Calculated properties

GGA-PBEsol run on wurtzite CdO in P63mc, +2% biaxial strain in the (0001) plane finished: E(ε) − E(0) = 2.618 meV per atom, mean in-plane stress σ∥ (positive = tensile) = 0.889 GPa
GGA-PBEsol run on aluminum finished: V/N = 16.1 Å³ per atom [experiment: volume 16.41 Å³/atom (diffraction)]
HSE06@PBE run on Sn2MgGeO4 in Cm finished: calculated lowest direct bandgap = 3.047 eV
PBE+D3(BJ) run on zinc-blende InSb in F-43m (remark: without LO-TO splitting) finished: top zone-centre optical mode = 173 cm⁻¹ [experiment: highest zone-centre phonon 180 cm⁻¹ (zinc blende, Raman spectroscopy)]
PET-OMat-S (machine-learned potential) run on Pt2CuIn in P4/mmm, -1% uniaxial strain along [100] finished: V/N = 15.8 Å³ per atom
GGA-PBE run on c-hafnium oxide finished: formation energy = -3.46 eV atom⁻¹ [experiment: HfO2 (phase not stated): formation enthalpy -271 kcal/mol (298 K)]
GGA-PBEsol run on half-Heusler SnPtTi, ε_biax = -3% in the (001) plane finished: static dielectric constant ε0 = 24.9
GGA-PBE run on InSc2N3 in P-3m1, at a pressure of 4.5 GPa finished: static dielectric constant ε0 = 44.1
HSE run on chromium thiophosphate in C2/m, ε_biax = -2.25% in the (001) plane (remark: doubtful: the step to a band edge, which was taken from another method's bands, may not hold here) finished: calculated electronic band gap = 1.80 eV [experiment: unstrained CrPS4 (C2/m): optical gap 1.4 eV (optical absorption edge)]
PET-OMAD-S (machine-learned potential) run on Cd2SSe, 2D sheet finished: average in-plane Young's modulus of the sheet = 61.81 N/m
GGA-PBEsol run on chalcopyrite CuGaSe2 in I-42d finished: cell parameter a = 5.569 Å, unit-cell edge length c = 11.07 Å, ρ = 5.631 g/cm^3, average nearest-neighbor distance = 2.394 Å, shortest bond length from Ga to its first coordination sphere = 2.434 Å, longest Ga bond length in the first coordination shell = 2.434 Å [experiment: a = 5.618, c = 11.01 Å (chalcopyrite, 298 K), density 5.57 g/cm³ (chalcopyrite, 298 K)]
GGA-PBEsol run on MnIr in P4/mmm, uniaxially strained by -3% along [110] finished: D(E) averaged from about 0.2 eV below to about 0.2 eV above EF = 0.962 states/eV per atom, mean carrier speed at the Fermi energy = 4.941 10⁵ m/s, spin polarisation near the Fermi level = 11.65 %